Ta2O5 in Pbam | LDA | volume 16.3 A^3/atom; vs measured: Ta2O5 (Pmmm): volume 12.73 Å³/atom (diffraction)
Pt4SiGe3 in Pm | PET-OMat-S (machine-learned potential) | ΔHf -0.35 eV per atom